{"formula": "LaAlO3", "sg": "Imma", "case": "+3.6% biaxial strain in the (001) plane", "xc": "r²SCAN+D4", "atomic volume [Å³/atom]": 11.4, "experimental value": "unstrained LaAlO3 (Pm-3m): volume 11.08 Å³/atom (diffraction)"}
{"formula": "L10 NiFe", "sg": "P4/mmm", "case": "ε_[100] = +1%, uniaxial", "xc": "DFT (PBEsol)", "unit-cell edge length c [angstrom]": 3.515, "density [g/cm³]": 8.796, "average nearest-neighbor distance [angstrom]": 2.469, "smallest first-neighbour distance of nickel [angstrom]": 2.469, "distance from nickel to the furthest atom in its first coordination sphere [angstrom]": 2.492, "experimental value": "unstrained NiFe (tetrataenite, P4/mmm): a = 2.533, c = 3.582 Å (X-ray diffraction), density 8.28 g/cm³"}
{"formula": "zinc-blende AlN", "xc": "TPSS", "atomic volume [Å³/atom]": 10.6, "experimental value": "AlN (P63mc): volume 10.43 Å³/atom (diffraction)"}
{"formula": "Ca2ZnP2", "sg": "I4/mmm", "xc": "PBEsol+D3(BJ)", "elastic tensor component C11 [GPa]": 94.84, "elastic tensor component C12 [GPa]": 45.20, "elastic tensor component C13 [GPa]": 3.09, "elastic tensor component C33 [GPa]": 109.9, "elastic tensor component C44 [GPa]": -31.49}
{"formula": "Cd2AsI", "sg": "R-3m", "case": "-2% equibiaxial strain in (10-10)", "xc": "DFT (PBEsol)", "atomic volume [Å³/atom]": 25.5}
{"formula": "MgLaTiO4", "sg": "I4mm", "xc": "SevenNet-0 (machine-learned potential)", "atomic volume [Å³/atom]": 13.0}
{"formula": "zinc-blende AlP", "sg": "F-43m", "case": "-2% biaxial strain in the (001) plane", "xc": "HSE06@PBE", "computed Eg^dir [eV]": 4.261, "experimental value": "unstrained AlP (F-43m): smallest direct gap 3.6 eV (298 K)"}
{"formula": "Ti3Nb3Al2C4", "sg": "P-3m1", "xc": "PW91", "ΔHf [eV/atom]": -0.76}
{"formula": "Ga4N3Sb", "sg": "P3m1", "xc": "DFT-LDA", "density of states within about 0.2 eV of the Fermi energy [states/eV per atom]": 0.135}
{"formula": "ZrTiNbN3", "sg": "I4mm", "xc": "PET-OMat-S (machine-learned potential)", "remark": "without LO-TO splitting", "maximum zone-center phonon frequency (no LO-TO splitting) [1/cm]": 611}
{"formula": "GaAlNP", "sg": "P3m1", "case": "-3% equibiaxial strain in (0001)", "xc": "DFT-LDA", "remark": "without LO-TO splitting", "maximum zone-center phonon frequency (no LO-TO splitting) [1/cm]": 701}
{"formula": "BaSrTi2O6", "sg": "Amm2", "xc": "revPBE", "computed Eg^dir [eV]": 2.314, "experimental value": "BaSrTi2O6 (alloy, Pm-3m): smallest direct gap 3.96 eV (film, optical transmittance)"}
{"formula": "Ni4B3", "sg": "Pnma", "case": "-3% biaxial strain in the (001) plane", "xc": "DFT (PBEsol)", "density of states within about 0.4 eV of the Fermi energy [states/eV per atom]": 0.336, "E_strained − E_unstrained [meV atom⁻¹]": 21.12, "mean biaxial stress (tension positive) [GPa]": -13.99}
{"formula": "W5Ge3", "sg": "P63/mcm", "case": "+0.75% equibiaxial strain in (0001)", "xc": "PET-MAD-S 1.6 (machine-learned potential)", "E_strained − E_unstrained [meV atom⁻¹]": 2.440, "mean biaxial stress (tension positive) [GPa]": 3.414}
{"formula": "HfZr2TiO8", "sg": "P-4m2", "case": "P = 4 GPa", "xc": "DFT (r2SCAN)", "computed Eg^dir [eV]": 2.740}
{"formula": "Na6LiAuS4", "sg": "C2/m", "xc": "PET-MAD-S 1.6 (machine-learned potential)", "bulk modulus B0 [GPa]": 30}
{"formula": "ordered Sn0.5Ge0.25Si0.25", "sg": "Pmm2", "case": "+1.5% equibiaxial strain in (100)", "xc": "DFT (r2SCAN)", "unit-cell parameter a [angstrom]": 4.209, "unit cell dimension b [angstrom]": 4.359, "unit-cell edge length c [angstrom]": 6.207, "density [g/cm³]": 4.931, "average nearest-neighbor distance [angstrom]": 2.576, "smallest first-neighbour distance of germanium [angstrom]": 2.496}
{"formula": "Rb2PbO3", "sg": "Cmc21", "case": "-1% biaxial strain in the (001) plane", "xc": "HSE06@PBE", "computed Eg^dir [eV]": 2.751}
{"formula": "TiO2", "sg": "P6222", "xc": "DFT (PBEsol)", "remark": "doubtful", "harmonic average of the effective mass of holes over crystal directions [m_0]": 1.657, "experimental value": "TiO2 (anatase, I41/amd): hole mass 0.8 m_e"}
{"formula": "GaN", "xc": "DFT (r2SCAN)", "elastic tensor component C33 [GPa]": 366.7, "elastic tensor component C44 [GPa]": 101.4, "polycrystalline Poisson's ratio ν (Hill average)": 0.256, "empirical-model Hv [GPa]": 17.34, "polycrystalline longitudinal sound velocity [km/s]": 7.589, "speed of sound (shear waves, polycrystal) [km/s]": 4.347, "experimental value": "C33 398 GPa (wurtzite, single crystal, bulk), C44 105 GPa (wurtzite), Poisson's ratio 0.23 (biaxial strain, survey of literature data, x-ray lattice strain), Vickers hardness 15.1 GPa, longitudinal speed of sound 7.8 km/s (from the single-crystal elastic constants), transverse speed of sound 4.444 km/s (single crystal, average of measured single-crystal elastic constants)"}
{"formula": "In7AlSb7As", "sg": "Pm", "xc": "PBE+D3", "ΔHf [eV/atom]": -0.13}
{"formula": "Sr2NbTiO6", "sg": "P4/mmm", "case": "-3% biaxial strain in the (110) plane", "xc": "rev-vdW-DF2", "remark": "doubtful: the k-mesh, or the interpolation on it, may be too coarse", "density of states within about 0.2 eV of the Fermi energy [states/eV per atom]": 0.182}
{"formula": "Cr2OSeCl2", "sg": "Pmm2", "xc": "rev-vdW-DF2", "density [g/cm³]": 4.022, "average nearest-neighbor distance [angstrom]": 2.243, "unit-cell parameter a [angstrom]": 3.276, "unit cell dimension b [angstrom]": 4.788, "unit-cell edge length c [angstrom]": 7.105, "average of the 2 shortest interatomic distances from the Cl site [angstrom]": 2.370}
{"formula": "Rh5CoAl6", "sg": "Cmmm", "xc": "DFT (PBEsol)", "remark": "doubtful", "density of states within about 0.4 eV of the Fermi energy [states/eV per atom]": 0.330}